crystal  symmetry  system  method  remark  result  measured
Ti3Co3GeSi2  P-62m  substitutional antimony on the silicon site, 16.7% Sb-doped  r2SCAN  -  a 6.068 Å; lattice parameter c 3.771 Å; avg. dopant–NN distance (9 neighbors) 2.650 Å; relative change in volume per atom 2.703 %  -
D019 WCo3(0001)  -  8.2 Å thick film  PBE  -  surface energy 2.74 J/m^2  -
Mg2SiO4  Fd-3m  Ag substituting for Mg, 1 in 16  r²SCANh  -  calculated largest gap near E_F 4.235 eV; calculated energy separation between the highest filled and lowest empty states 0.000 eV; net spin magnetic moment per cell 1 Bohr magnetons; maximum local spin moment 0.411 Bohr magnetons  undoped Mg2SiO4 (forsterite, Pnma): band gap = 8.4 eV (single crystal)
WMoSe4  Pmmn  2D sheet, 1 monolayer  PET-MAD-S 1.6+D3(BJ) (machine-learned potential)  -  cleavage energy 0.44 J/m^2  -
Cu5AuSn2  Amm2  neutral tin-on-copper antisite defect (site 3 of 3), supercell size: 32 atoms  PBE  -  density of states N(E) averaged over approximately E_F ± 0.4 eV 0.285 states/eV per atom  -
BiSeCl (bismuth selenochloride)  Pnma  -  LDA  doubtful: it includes the strain energy of another functional's geometry  formation energy per atom -0.67 eV/atom  -
PbSnSe2  -  2D sheet  PET-MAD-S 1.6 (machine-learned potential)  -  average two-dimensional elastic modulus E_2D 43.24 N/m  -
PdAu  R-3m  neutral vacant gold site, supercell size: 32 atoms  PBEsol  doubtful  density of states N(E) averaged over approximately E_F ± 0.4 eV 0.712 states/eV per atom  -
V3CrTe6  R-3  -  PBE  -  magnetization M 0.91 μ_B/atom  -
wurtzite AlAs  P63mc  (10-10) surface, 14.0 Å film  LDA  -  calculated energy band gap 1.40 eV  bulk AlAs (zincblende, F-43m): band gap = 2.23 eV (0 K)
FeCoSi4  R-3m  -  SevenNet-l3i5 (machine-learned potential)  without LO-TO splitting  highest optical phonon frequency at Γ 357 1/cm  -
NaSbTe2(11-20)  P3m1  7.8 Å thick film  HSE06@PBE  doubtful: the cells may differ in a second way, such as a distortion that only some of them made, so their differences needn't come from the stated change  calculated energy band gap 1.50 eV  bulk NaSbTe2 (alloy, Fm-3m): band gap = 0.47 eV
MgO (magnesium oxide)  -  (10-10)-oriented film, thickness of about 14 Å, with substitution of the outermost Mg by Ni  PBEsol  -  maximum local spin moment 1.446 Bohr magnetons  -
Ag3Ga  Pm-3m  -  r2SCAN  doubtful  density of states N(E) averaged over approximately E_F ± 0.4 eV 0.345 states/eV per atom  -
Cu2Al3(0001)  P-3m1  15.2 Å thick film  PBE  -  density of states N(E) averaged over approximately E_F ± 0.2 eV 0.334 states/eV per atom  -
In4AlP3Sb2  Cm  (010) surface, 4.3 Å film  SevenNet-0 (machine-learned potential)  -  surface energy 0.36 J/m^2  -